With DFT-LDA, we obtain for Mo2Cu (P-3m1) a theoretical band gap of 0.00 eV.
In the lab, Al0.5In0.5N (alloy, wurtzite, P63mc) shows an optical gap of 2.56 eV (film, sputtered on sapphire, degenerate n-type 10^20-10^21 cm-3, Burstein-Moss shifted). With HSEsol, we obtain for ordered Al0.5In0.5N (P3m1) a theoretical band gap of 1.93 eV.
Measurements on unstrained CuGaSe2 (chalcopyrite, I-42d) find a band gap of 1.68 eV. With DFT (PBEsol), we obtain for chalcopyrite CuGaSe2 (-0.8% biaxial strain in the (001) plane) a theoretical band gap of 0.18 eV.
Measurements on unstrained BaTiO3 (tetragonal, P4mm) find a band gap of 3.3 eV. Calculations on BaTiO3 (Amm2) (+2% biaxial strain in the (100) plane) with r2SCANh yield a theoretical band gap of 3.61 eV.
With r2SCAN meta-GGA, we obtain for olivine LiMnPO4 (-1.5% uniaxial strain along [001]) (remark: not the ground state) a theoretical band gap of 3.13 eV.
Calculations on MgZn5O6 (P-4m2) (-0.75% uniaxial strain along [100]) with PBE0@PBE yield a theoretical band gap of 3.37 eV.
With DFT (PBE), we obtain for Ti3GeS4O (P-6m2) (on the lattice of V3GeS4O) a theoretical band gap of 0.00 eV.
Calculations on MnFe2Ni (P4/mmm) (+2% uniaxial strain along [001]) with DFT-LDA (remark: doubtful) yield a theoretical band gap of 0.00 eV.
Calculations on Na3TaNb2O9 (P-3m1) (+2% biaxial strain in the (0001) plane) with HSE06@PBE yield a theoretical band gap of 3.54 eV.
Calculations on CuScF2Cl2 (P4mm) with DFT-LDA (remark: doubtful: so small a gap may close between the k-points) yield a theoretical band gap of 0.06 eV.
Calculations on ordered AlP0.6As0.4 (R3m) (on the lattice of Ga5P3As2) with HSEsol yield a theoretical band gap of 1.96 eV.
Calculations on LiSbO2 (Pmma) (+2% biaxial strain in the (001) plane) with HSE06@PBE yield a theoretical band gap of 2.47 eV.
Calculations on ordered Zr0.75Ti0.25O2 (I-42m) with DFT (PBEsol) yield a theoretical band gap of 3.35 eV.
With DFT (PBEsol), we obtain for NiZn4 (I4/mmm) a theoretical band gap of 0.00 eV.
Calculations on NaPO3 (R-3c) (-3% biaxial strain in the (0001) plane) with DFT-LDA yield a theoretical band gap of 3.40 eV.
Calculations on MnVS3 (C2/m) with rev-vdW-DF2 (remark: doubtful: the gap is so narrow that the bands may be crossed or inverted) yield a theoretical band gap of 0.13 eV.
In the lab, SrSnO3 (Pnma) shows a band gap of 4.1 eV. With DFT-LDA, we obtain for cubic SrSnO3 (Pm-3m) a theoretical band gap of 0.87 eV.
With DFT (PBE), we obtain for AlNbO4 (Cmmm) (+1.6% biaxial strain in the (010) plane) a theoretical band gap of 1.45 eV.
With DFT (PBE), we obtain for a sheet of Sb2S3 (+1.5% biaxial strain in its plane) a theoretical band gap of 1.14 eV.
Calculations on Fe3NiB2 (Cmcm) with WC yield a theoretical band gap of 0.00 eV.
In the lab, SiC (P63mc) shows a band gap of 2.9 eV (6H). With HSE06@PBE, we obtain for moissanite-6H (SiC) a theoretical band gap of 2.97 eV.
Measurements on W0.5Mo0.5Se2 (monolayer, P63/mmc) find an optical gap of 1.57 eV (monolayer, 300 K, photoluminescence). With rev-vdW-DF2, we obtain for ordered W0.5Mo0.5Se2 (Cc) a theoretical band gap of 0.90 eV.
With HSEsol, we obtain for ordered Sn0.25Si0.25Ge0.5 (P-4m2) (remark: doubtful: the step to a band edge, which was taken from another method's bands, may not hold here) a theoretical band gap of 0.55 eV.
As measured, WMoS2Se2 (alloy, P63/mmc) has an optical gap of 1.74 eV (nanostructure, UV-Vis absorbance). Calculations on WMoS2Se2 (Pm) with GLLB-SC yield a theoretical band gap of 1.19 eV.